| compound | symmetry | system | method | a-axis lattice constant [Å] | lattice parameter b [Å] | c-axis lattice parameter [Å] | density ρ [g/cc] | avg. NN distance r_NN [Å] | minimum distance from B to its nearest neighbors [Å] | lab value |
|---|---|---|---|---|---|---|---|---|---|---|
| Re₃B | Cmcm, orthorhombic | uniaxially strained by +1% along [100] | DFT (PBE) | 2.931 | 9.373 | 7.319 | 18.81 | 2.238 | 2.223 | Re3B (Cmcm): a = 2.89, b = 9.313, c = 7.258 Å (diffraction, on the paper's own axes); unstrained Re3B (Cmcm): density = 19.66 g/cm³ (X-ray density) |